Calculated properties

According to DFT-LDA, BeCd4Zn3S8 (No. 6) has a hole mass (harmonic mean over directions) of 0.442 m_e.

According to MS2, BaCaTi2O6 (No. 99) (biaxial ε∥ = +3%, (001) plane) (remark: doubtful) has an electron effective mass of 0.68 m_e.

At the GGA-PBE level, CrTaN2 (No. 123) (FM spin arrangement) shows a volume of 10 Å³/atom.

According to r²SCAN+D3(BJ), As5SbSe2Te7 (No. 156) has a volume of 28 Å³/atom.

At the r²SCAN level, Ta3FeS6 (No. 182) (-1.5% [0001] uniaxial strain) shows a magnetic moment of 0.1 μB/atom.

According to MACE-MPA-0 (machine-learned potential), TaWC2 (No. 12) (+4.5% shear, axes [001] and [010]) has an energy relative to the unstrained cell of 10.10 meV/atom and a shear stress of 3.969 GPa.

At the PBE+D3(BJ) level, WMoTe4 (Cm) (at 2 GPa) shows a volume of 23 Å³/atom.

According to r²SCAN, Ta3Nb3C2As4 (No. 164) has a formation energy of -0.3 eV/atom.

At the PET-OMat-S (machine-learned potential) level, Fe3Mn5Pt8 (Amm2) (remark: not the ground state) shows a lowest optical phonon at the zone centre (negative if imaginary) of 50.84 cm⁻¹.

At the rSCAN level, LiHP2O6 (R32) shows a theoretical smallest direct gap of 3.914 eV.

According to PET-OMat-S (machine-learned potential), TaNbW2O8 (No. 35) ((010) biaxial strain, ε∥ = +2%, ε⊥ = 0) (remark: doubtful: it relaxed to a cell whose proportions differ from the given one's by over 8%) has an energy relative to the unstrained cell of 15.77 meV/atom and a mean in-plane stress, positive in tension of 9.488 GPa.

According to PET-MAD-S 1.6 (machine-learned potential), alpha-B (R-3m) has a volume of 7 Å³/atom. When it is measured, the volume is 7.32 Å³/atom (diffraction).

According to PBE+D3(BJ), BiAlO3 (P3m1) has a volume of 13 Å³/atom.

According to GGA-PBE, CrN (No. 139) (biaxial ε∥ = +2.4%, (001) plane) has a magnetic moment of 0.0 μB/atom.

At the PET-OMAD-S (machine-learned potential) level, a sheet of ScSbSeTe2 shows a formation energy of -0.7 eV/atom.

According to GGA-PBEsol, a sheet of PtSe2 (uniaxial strain of +2.4% in the sheet plane, transverse to the shortest primitive vector) (remark: doubtful) has a hole mass (harmonic mean over directions) of 0.658 m_e.

According to PET-OMAD-S (machine-learned potential), Sc2InAlN4 (No. 123) (remark: without LO-TO splitting) has a highest zone-center phonon of 739 cm-1.

At the GGA-PBEsol level, CuFePt2F12 (No. 2) (-1.5% [100] uniaxial strain) shows a lattice constant a of 4.991 Å, a lattice constant b of 5.448 Å, a lattice constant c of 8.760 Å, a density of 6.053 g/cm³, a mean distance to the nearest neighbour of 1.955 Å and a shortest distance from Cu to its first shell of neighbours of 2.015 Å.

According to LDA (VWN), Ga4TeSe2S (P3m1) (-4.5% biaxial strain in the (0001) plane) (remark: doubtful: the gap is so narrow that the bands may be crossed or inverted) has a theoretical band gap of 0.0 eV.

According to GGA-PBE, Cd4HfSnO8 (No. 10) (P = 2.5 GPa) has a theoretical smallest direct gap of 0.937 eV.

At the MACE-MPA-0 (machine-learned potential) level, ordered NbAs0.25P0.75 (No. 8) shows a shear modulus (Hill average) of 104.5 GPa and a Young's modulus (Hill average) of 267.5 GPa.

According to PBEsol+D3, MgBe2P2 (P-3m1) has an elastic constant C33 of 199.3 GPa, an elastic constant C44 of 43.72 GPa, a Poisson's ratio (Hill average) of 0.244, a longitudinal speed of sound in a polycrystal of 8.615 km/s, a transverse speed of sound in a polycrystal of 5.010 km/s and an elastic Debye temperature of 690.2 K.

According to GGA-PBE, Ni4GeSi3 (Pm) (+0.8% uniaxial strain along [001]) has a longest distance from Si to its first shell of neighbours of 2.746 Å and a mean transverse strain of -0.264 %.

According to GGA-PBE, B2 TiRu (+3% strain along [001], no Poisson relaxation) has a lowest optical phonon at the zone centre (negative if imaginary) of 201.1 cm⁻¹.

At the DFT-LDA level, SnPbGe2Se4 (No. 6) (biaxial ε∥ = +1.5%, (001) plane) shows a volume of 25 Å³/atom.

According to DFT-LDA, ZrOHCl (No. 25) (remark: doubtful: it includes the strain energy of another functional's geometry) has a formation energy of -1.6 eV/atom.

According to GGA-PBE, ferroelectric LiNbO3 has a theoretical band gap of 3.5 eV. When it is measured, the band gap is 4.0 eV (approximate).

According to RPBE, RuCoIrPdSi8 (Pmm2) has a density of states within about 0.4 eV of the Fermi level of 0.317 states/eV per atom.

At the revPBE level, a sheet of VOBr (biaxial in-plane strain ε = +2%) shows a theoretical band gap of 0.0 eV.

At the GGA-PBEsol level, Sn3C5Si4 (No. 156) shows a volume of 15 Å³/atom.

At the rev-vdW-DF2 level, SnO (No. 36) shows a lattice constant a of 4.600 Å, a lattice constant b of 5.156 Å, a lattice constant c of 12.13 Å, a density of 6.218 g/cm³, a mean distance to the nearest neighbour of 2.162 Å and a shortest distance from Sn to another atom of 2.162 Å. When SnO (Cmc21) is measured, a = 5, b = 5.72, c = 11.12 Å (diffraction, on the paper's own axes). When SnO (tetragonal, P4/nmm) is measured, the density is 6.446 g/cm³.

At the WC level, cubic PbTiO3 shows a theoretical band gap of 1.6 eV.